DFT results

DFT-PBE run on LuScAl2O6 (Fm-3m) finished: theoretical lowest direct bandgap = 1.815 eV
PBE+D3 run on Cd3SiO5 (P4/nmm) finished: effective mass of electrons = 0.25 m0
DFT-PBE run on α-NaS (P-62m), +2.4% biaxial strain in the (0001) plane finished: cell volume per atom = 23.8 Å³ per atom; vs lab value: unstrained NaS (R-3m): volume 26.23 Å³/atom (diffraction)
PBE+D3(BJ) run on zirconium silicon telluride (ZrSiTe) (P4/nmm) finished: lattice parameter a = 3.715 Å, lattice parameter c = 8.916 Å, density = 6.664 g/cm3, average nearest-neighbour interatomic distance = 2.774 Å; vs lab value: a = 3.69, c = 9.56 Å (PbFCl type, X-ray diffraction), density 6.309 g/cm³ (tetragonal, X-ray density from lattice parameters)
optB88-vdW run on Mg3CuO4 (Pm-3m), +1% equibiaxial strain in (001), other strain components zero finished: density of states within about 0.2 eV of the Fermi energy = 0.172 states/eV per atom
HSE06@PBE run on GaAl3Sb2As2 (Pm), +2% uniaxial strain along [010] finished: theoretical lowest direct bandgap = 0.911 eV
r2SCAN+rVV10 run on ReSnTe4 (P3m1) finished: theoretical electronic band gap = 0.00 eV
DFT-PBE run on Ta3TiVC5 (I4mm), ε_[001] = +2.25%, uniaxial finished: cell volume per atom = 10.8 Å³ per atom
GW (G0W0 from PBE) run on dicesium sulfide (Cs2S) (Fm-3m) finished: theoretical electronic band gap = 3.22 eV
PW91 run on InAlAsSb (P3m1) finished: compression modulus = 49 GPa
DFT-r2SCAN run on Pb2ZrSnO6 (P4mm) finished: harmonic average of the effective mass of holes over crystal directions = 0.682 m0
DFT-PBEsol run on GeSi5C2 (R3m), +2% equibiaxial strain in (0001), other strain components zero finished: density of states within about 0.2 eV of the Fermi energy = 0.228 states/eV per atom, average in-plane stress (σxx + σyy)/2 (tensile > 0) = 2.334 GPa
DFT-PBEsol run on SrPd2PAs (P4mm) finished: density of states within about 0.2 eV of the Fermi energy = 0.318 states/eV per atom
DFT-PBE run on lead zirconate titanate 50/50 (Pb2ZrTiO6) (P4/mmm) (remark: doubtful) finished: effective mass of electrons = 0.77 m0
AIREBO (force field) run on carbon (C), nanosheet, biaxial strain ε∥ = +2.4% finished: elastic strain energy = 36.52 meV per atom, avg. in-plane σ2D (tension > 0) = 8.996 N/m
DFT-PBEsol run on Co2FeAl (Cmmm) finished: largest local spin magnetic moment μ_spin = 2.710 μB, relative energy E_rel (reference: Cmcm structure) = 13.15 meV per atom; vs lab value: CoFe0.5Al0.5 (Pm-3m): ordered moment 2.68 μB (film, 10 nm, for Fe, 300 K, XMCD sum rules)
PET-OMAD-S (machine-learned potential) run on cubic dimagnesium germanide, in the Mg2Si lattice finished: G_VRH = 37.85 GPa, Young's modulus E in the Hill approximation = 91.74 GPa, elastic modulus C11 = 103.0 GPa, elastic modulus C12 = 28.07 GPa, elastic modulus C44 = 38.11 GPa, νH = 0.212; vs lab value: unstrained Mg2Ge (Fm-3m): shear modulus 46.8 GPa (Voigt average from measured stiffnesses), C11 117.9 GPa (sound velocities), C12 23 GPa (single crystal, 298 K, adiabatic), C44 46.5 GPa
SevenNet-0 (machine-learned potential) run on SnGe2Se3 (Cm), biaxial ε∥ = -1.6%, (001) plane finished: cell volume per atom = 26.0 Å³ per atom
PET-OMAD-S (machine-learned potential) run on Ba2ZrSnO6 (Fm-3m) finished: cell volume per atom = 14.3 Å³ per atom
HSE06@PBE run on Al5GaWO12 (P1) finished: theoretical lowest direct bandgap = 4.856 eV
WC run on ZrSiC2 (R3m), ε_[0001] = +0.75%, uniaxial finished: cell volume per atom = 13.2 Å³ per atom
B3LYP run on BaZrTi2O7 (Imma) finished: theoretical electronic band gap = 4.25 eV
PBE+D3(BJ) run on HfZrS2TeSe (Pm), biaxial ε∥ = -1.2%, (001) plane finished: cell volume per atom = 24.2 Å³ per atom
DFT-PBE run on Ge3Si3N8 (Cc) finished: shortest N–neighbor distance in the first coordination shell = 1.733 Å, d_max from N to its first coordination shell = 1.882 Å